DFT results

* NaLiNb2S4 in P-3m1, No. 164: mBEEF cell volume per atom 16.6 Å³ per atom
* V4Co5P5 in I-4, No. 82: DFT (r2SCAN) cell volume per atom 13.1 Å³ per atom
* Na3GaI4 in I4/mmm, +1.5% uniaxial strain along [110]: PET-OMat-S (machine-learned potential) cell volume per atom 35.7 Å³ per atom
* CdOsCl6 in R-3, No. 148: DFT (PBEsol) cell volume per atom 22.4 Å³ per atom
* Fe3Co3Cu4 in P3m1, No. 156: DFT (PBEsol) cell volume per atom 10.9 Å³ per atom
* Cs2NpI6 in Fm-3m, No. 225: hybrid DFT (HSE06) cell volume per atom 49.7 Å³ per atom
* MgPd3 in Pmmn, No. 59, at 6 GPa: PET-OMat-S (machine-learned potential) cell volume per atom 15.0 Å³ per atom
* Ba2WAlO6 in Fm-3m, No. 225: DFT (r2SCAN) cell volume per atom 12.5 Å³ per atom
* Ti5Si3 in P63/mcm: LAK cell volume per atom 15.7 Å³ per atom [lab value: volume = 15.57 Å³/atom (diffraction)]
* W3MoO12 in Pmmm, No. 47, +1.6% biaxial strain in the (010) plane: vdW-DF cell volume per atom 14.5 Å³ per atom
* Fe6Si in R-3m, spins ferromagnetic: DFT (r2SCAN) cell volume per atom 11.4 Å³ per atom
* Fe3In2B2 in Cmmm, No. 65: DFT (PBEsol) cell volume per atom 11.7 Å³ per atom
* K2SiAsP in Ima2, No. 46, -0.8% uniaxial strain along [001]: DFT (PBEsol) cell volume per atom 27.8 Å³ per atom
* ErAgTe2 in P-421m, at 1 GPa: DFT (r2SCAN) cell volume per atom 28.8 Å³ per atom
* AuAlSe2 in I-42d: hybrid DFT (HSE06) cell volume per atom 24.2 Å³ per atom
* Pd6MnNiS8 in P2/m, No. 10, +1% uniaxial strain along [100]: PET-OMat-S (machine-learned potential) cell volume per atom 17.4 Å³ per atom
* Ti2Ag in I4/mmm, -2.25% uniaxial strain along [001]: MACE-MPA-0 (machine-learned potential) cell volume per atom 17.1 Å³ per atom
* tetragonal strontium stannate in I4/mcm, No. 140, at 6 GPa: DFT-LDA cell volume per atom 12.5 Å³ per atom [lab value: SrSnO3 (Pnma) at ambient pressure: volume = 13.13 Å³/atom (diffraction)]
* PtNi4Al5 in P4/m, No. 83: DFT (PBEsol) cell volume per atom 12.3 Å³ per atom
* CeRhIn in P-62m, No. 189: DFT (PBEsol) cell volume per atom 21.1 Å³ per atom
* WC-type zirconium monotelluride: DFT (r2SCAN) cell volume per atom 24.3 Å³ per atom [lab value: volume = 23.63 Å³/atom (diffraction)]
* Ta4Mo3 in C2/m, No. 12, -0.5% biaxial strain in the (001) plane: DFT (PBEsol) cell volume per atom 16.4 Å³ per atom
* Sr4Al6O12S in I-43m: DFT (r2SCAN) cell volume per atom 17.4 Å³ per atom
* tin (Sn) in Fm-3m, No. 225: AM05 (remark: doubtful: the k-mesh, or the interpolation on it, may be too coarse) cell volume per atom 26.5 Å³ per atom [lab value: Sn (I41/amd): volume = 27.06 Å³/atom (298 K, diffraction)]
* inverse Heusler Mn2CoGe in F-43m, No. 216, +3.6% uniaxial strain along [110]: MACE-MPA-0 (machine-learned potential) cell volume per atom 12.1 Å³ per atom
* Ga3Al5P7As in R3m, No. 160: MACE-MPA-0 (machine-learned potential) cell volume per atom 21.1 Å³ per atom
* CdSc4Sb4Se in R3m, No. 160: DFT (PBEsol) cell volume per atom 33.4 Å³ per atom
* Cd5ZnSSe5 in P3m1, No. 156, -2% biaxial strain in the (0001) plane: DFT (r2SCAN) cell volume per atom 26.7 Å³ per atom
* Ag5PdAl in P1, No. 1, at 12 GPa: DFT (r2SCAN) cell volume per atom 15.2 Å³ per atom
* Ti2Co4AgIr in P4/mmm, No. 123: DFT (PBEsol) cell volume per atom 12.4 Å³ per atom
* FeMnPtAu5 in Pmm2, No. 25: SOGGA cell volume per atom 15.6 Å³ per atom
* Al4SnSiTe2 in I-4, No. 82: hybrid DFT (HSE06) cell volume per atom 28.2 Å³ per atom